We ran r²SCAN on a freestanding sheet of LaOAt and found that its calculated largest gap near E_F is 3.542 eV and its calculated HOMO-LUMO energy gap ΔE_HL is 3.542 eV.
We ran HSE on a Rb atom occupying a Cs lattice site in Cs2InF5 (space group P4/mmm, No. 123) (1 of 8 replaced) and found that its calculated largest gap near E_F is 7.028 eV and its calculated HOMO-LUMO energy gap ΔE_HL is 7.028 eV.
When neutral P on the Ga site in GaPO2S2 (space group P1, No. 1) (cell size N_atoms = 36) is calculated with r²SCAN, the calculated largest gap near E_F is 3.391 eV and the calculated HOMO-LUMO energy gap ΔE_HL is 3.391 eV.
When neutral interstitial S in Hf2Zr2S5Se3 (space group P3m1, No. 156) (cell size N_atoms = 36) is calculated with HSE06+D3(BJ), the calculated largest gap near E_F is 1.144 eV and the calculated HOMO-LUMO energy gap ΔE_HL is 1.144 eV.
We ran HSE on a Re atom occupying a Sn lattice site in scrutinyite-type tin dioxide (1 of 8 replaced) and found that its calculated largest gap near E_F is 1.730 eV, its calculated HOMO-LUMO energy gap ΔE_HL is 1.195 eV and its cell spin magnetic moment is 3 μB. Experiment gives SnO2 (Pbcn) a band gap of 3.74 eV (film, optical transmission).
We ran GGA-PBEsol on MgCdZnTe3 (space group Imm2, No. 44) and found that its calculated largest gap near E_F is 1.234 eV and its calculated HOMO-LUMO energy gap ΔE_HL is 1.234 eV.
We ran optB88-vdW on a Sn atom occupying a P lattice site in SrIn2P2 (space group R-3m, No. 166) (1 of 14 replaced) and found that its calculated largest gap near E_F is 0.262 eV and its calculated HOMO-LUMO energy gap ΔE_HL is 0.000 eV.
When NaCaCoH6 (space group F-43m) is calculated with r²SCAN+SOC, the calculated largest gap near E_F is 2.448 eV and the calculated HOMO-LUMO energy gap ΔE_HL is 2.448 eV.
We ran DD-r²SCANH on YPS (space group Pnma, No. 62) and found that its calculated largest gap near E_F is 0.926 eV and its calculated HOMO-LUMO energy gap ΔE_HL is 0.926 eV.
When Li2MgGeTe4 (space group I-4) is calculated with HSE12s, the calculated largest gap near E_F is 1.911 eV and the calculated HOMO-LUMO energy gap ΔE_HL is 1.911 eV.
We ran HSE on BeZn3Se4 (space group R3m, No. 160) and found that its calculated largest gap near E_F is 2.857 eV and its calculated HOMO-LUMO energy gap ΔE_HL is 2.857 eV.
We ran HSE on a S atom occupying an O lattice site in FrYO2 (space group P63/mmc, No. 194) (1 of 16 replaced) and found that its calculated largest gap near E_F is 3.760 eV and its calculated HOMO-LUMO energy gap ΔE_HL is 3.760 eV.
We ran r²SCAN0 on a neutral O vacancy (site 4 of 6) in LiH3Se2O6 (space group Pc) (48-atom cell) and found that its calculated largest gap near E_F is 6.633 eV and its calculated HOMO-LUMO energy gap ΔE_HL is 6.633 eV. As measured, undoped LiH3Se2O6 (Pc) has an optical gap of 4.9 eV (single crystal, 293 K, optical absorption edge).
We ran GAM on a Sn atom occupying a vanadium lattice site in Cs2AgVS4 (space group Fddd, No. 70) (doped with 25% tin) and found that its calculated largest gap near E_F is 1.361 eV and its calculated HOMO-LUMO energy gap ΔE_HL is 0.000 eV.
We ran SG4 on Cd3ZnTe4 (space group Pm) and found that its calculated largest gap near E_F is 0.785 eV and its calculated HOMO-LUMO energy gap ΔE_HL is 0.785 eV.
When LiInP2O7 (lithium indium diphosphate) (space group P21, No. 4) is calculated with B1WC, the calculated largest gap near E_F is 5.944 eV and the calculated HOMO-LUMO energy gap ΔE_HL is 5.944 eV.